First-principles data

AgIn intermetallic in P3m1, trigonal, (11-20) face, film thickness 7.8 Å by PBEsol => workfunction 4.03 eV
HfWO4 (hafnium tungsten oxide) in Cmmm, orthorhombic, (010) face, film thickness 6.9 Å by PBEsol => workfunction 3.80 eV
Ni3S2 (nickel subsulfide) in R32, rhombohedral, (0001) face, film thickness 4.7 Å by PBEsol => workfunction 5.35 eV
TaNbN2 (tantalum niobium nitride) in P-6m2, hexagonal, (11-20) face, film thickness 7.4 Å by PBE => workfunction 4.01 eV
ScBN2 in C2/m, monoclinic, (100) face, film thickness 10.1 Å by BLYP => workfunction 4.53 eV
Au2InSn in Pmn21, (100) surface, 6.1 Å film by r²SCAN => workfunction 4.32 eV
CoP (cobalt monophosphide) in Pnma, orthorhombic, (100) face, film thickness 7.5 Å by r²SCAN => workfunction 5.19 eV
PtCuO2 (platinum copper oxide) in Pmna, orthorhombic, (110) face, film thickness 8.2 Å by PBEsol => workfunction 5.13 eV
Ta2NbSi6 (tantalum niobium silicide) in C222, orthorhombic, (001) face, film thickness 19.7 Å by LDA => workfunction 4.42 eV
TiNbRu2 intermetallic in P4/mmm, tetragonal, (110) face, film thickness 8.7 Å by PBEsol => workfunction 4.22 eV
Hf2Pd intermetallic in I4/mmm, tetragonal, (100) face, film thickness 8.2 Å by r²SCAN+D3(BJ) => workfunction 3.66 eV
K2RhF6 (potassium hexafluororhodate(IV)), slab model of the (10-10) surface, around 10 angstroms thick, outermost potassium swapped out for cesium by PBEsol => workfunction 4.41 eV
A15 tantalum, (001) face, film thickness 8.5 Å by PBE+rVV10L => workfunction 3.83 eV [lab value: Ta (Im-3m): work function 4.15 eV (single crystal, (001) face)]
TiN (titanium nitride) in P-6m2, hexagonal, (11-20) face, film thickness 10.1 Å by PBE => workfunction 3.50 eV [lab value: TiN (Fm-3m): work function 3.74 eV (approximate value)]
AgSe (silver selenide) in F-43m, cubic, (110) face, film thickness 10.5 Å by PBEsol => workfunction 5.86 eV
In2NSb in R3m, rhombohedral, (11-20) face, film thickness 7.8 Å by PBEsol+D3(BJ) => workfunction 4.21 eV
CoNiSi (cobalt nickel silicide) in Pnma, orthorhombic, (001) face, film thickness 10.5 Å by LDA => workfunction 4.95 eV
NbS (niobium monosulfide) in P-6m2, hexagonal, (11-20) face, film thickness 4.9 Å by WC => workfunction 4.01 eV
TaMoCN in P3m1, trigonal, (11-20) face, film thickness 7.3 Å by r²SCAN => workfunction 3.80 eV
Mg3Cd intermetallic, slab model of the (111) surface, around 8 angstroms thick, outermost cadmium swapped out for silver by LDA => workfunction 3.99 eV
gamma-MoC in P-6m2, (11-20) surface, 8.7 Å film by PBE => workfunction 4.25 eV [lab value: MoC (phase not stated): work function 3.8 eV]
B2 cobalt aluminide, (110) face, film thickness 18.1 Å by PBE => workfunction 4.86 eV
SnBi, (100) film, about 9 Å thick by PBEsol => workfunction 4.30 eV
delafossite PdCoO2, (11-20) face, film thickness 5.6 Å by PBE => workfunction 4.58 eV [lab value: PdCoO2 (R-3m): work function 7.8 eV (single crystal, (0001) face, scanning tunnelling microscopy)]